Calculated properties

Sc$_2$Bi$_2$Sb$_2$Te$_9$ (space group #8), under an applied pressure of 1 GPa | HSE06+D3(BJ) | theoretical smallest direct gap: 1.083 eV
C$_{22}$F$_{14}$ (space group #12) | DD-r²SCANH | theoretical smallest direct gap: 4.269 eV [lab value: C22F14 (P21/c): optical gap = 1.78 eV (film, spectroscopic ellipsometry)]
fcc Ar, +1.6% (111) biaxial strain, out-of-plane dimension fixed | DSH (remark: doubtful: the differences between the cells may be largely numerical noise or rounding) | theoretical smallest direct gap: 14.76 eV [lab value: unstrained Ar (Fm-3m): band gap = 14.2 eV (exciton series limit in absorption and reflection)]
Cd$_3$Be$_2$S$_3$Te$_2$ (space group #119) | hybrid DFT (HSE06) | theoretical smallest direct gap: 1.526 eV